Cs2Si2S5 (C2/c) was studied in HSEsol, where its volume equals 31 Å³ per atom.

Within DFT (PBE), USbO₅ (Pmma) is found to have a volume of 14 Å³ per atom.

Na₂BF₃(BF₄)₂ (P1) was studied in DFT (r2SCAN), where its volume equals 13 Å³ per atom.

CaOs₄B₄ (P4₂/n) was studied in DFT (PBE), where its volume equals 13 Å³ per atom.

orthorhombic beta-lithium aluminium oxide was studied in DFT (r2SCAN), where its volume equals 10 Å³ per atom. Experimentally, LiAlO2 (P41212) has a volume of 10.52 Å³/atom (diffraction).

Y₂BrCl₂ (C2/m) was studied in r2SCAN+rVV10, where its volume equals 26 Å³ per atom.

Within DFT (PBE), Ti₅CuIn₃ (P6₃/mcm) is found to have a volume of 18 Å³ per atom.

Li₂Ni₂TeO₆ (Cm) was studied in hybrid DFT (HSE06), where its volume equals 11 Å³ per atom.

Ba₁₂Mg₃Ir₂ (Immm) was studied in DFT (r2SCAN), where its volume equals 45 Å³ per atom.

Ba2MnFeO6 (R-3m) was studied in PBE+U, where its volume equals 13 Å³ per atom.

potassium ferrate(V) (Pnma) was studied in r2SCAN+U, where its volume equals 17 Å³ per atom. In experiments on it, the volume is 17.15 Å³/atom (diffraction).

CaNi₂Al₅ (Immm) was studied in DFT (r2SCAN), where its volume equals 17 Å³ per atom.

NaRa₂OsO₆ (P3̄m1) was studied in DFT (r2SCAN), where its volume equals 15 Å³ per atom.

Within PBE0, scheelite-type BaWO4 (I41/a) is found to have a volume of 17 Å³ per atom.

Within r2SCAN+rVV10, LaWN3 (Pna21) is found to have a volume of 13 Å³ per atom.

lithium zinc thiophosphate (I4̄) was studied in DFT (r2SCAN), where its volume equals 21 Å³ per atom. In the lab, it shows a volume of 20.96 Å³/atom (diffraction).